## PbSnSSe, 2D sheet, +0.75% biaxial strain in its plane
DFT (r2SCAN) results
theoretical band gap E_g: 1.2 eV

## monoclinic Sn3GeO8 [C2/m]
DFT (PBEsol) results
theoretical band gap E_g: 0.9 eV

## MoP [P-6m2], +1.6% uniaxial strain along [11-20], other dimensions held
DFT (r2SCAN) results
theoretical band gap E_g: 0.0 eV
experimental value: unstrained MoP (P-6m2): band gap = 0 eV (a metal, no gap)

## Mg3CdZn2O6 [P3m1]
HSE06@PBE results
theoretical band gap E_g: 3.3 eV

## hexagonal AlGaIn2O6 [P-6m2], -4.5% biaxial strain in the (0001) plane, other dimensions held
GW (G₀W₀@PBE) results
theoretical band gap E_g: 4.0 eV

## orthorhombic CoSc3B2C2 [Imm2], +1% biaxial strain in the (010) plane, other dimensions held
DFT (PBEsol) results
theoretical band gap E_g: 0.0 eV

## GeSi2O6 [C222], -0.5% biaxial strain in the (001) plane
r2SCAN+rVV10 results
theoretical band gap E_g: 5.3 eV

## trigonal InCu2ScO4 [P-3m1], -3% biaxial strain in the (0001) plane
optB88-vdW results
theoretical band gap E_g: 0.8 eV

## monoclinic NiVGeSi [Pm]
DFT (PBEsol) results
theoretical band gap E_g: 0.0 eV

## rhombohedral Ga2AlScO6 [R3]
DFT (LDA) results
theoretical band gap E_g: 3.8 eV

## Sc4InBAs6 [P3m1]
hybrid DFT (HSE06) results
theoretical band gap E_g: 0.3 eV

## rhombohedral Mg2SSe [R-3m], +2.4% biaxial strain in the (11-20) plane, other dimensions held
HSE06@PBE results
theoretical band gap E_g: 2.7 eV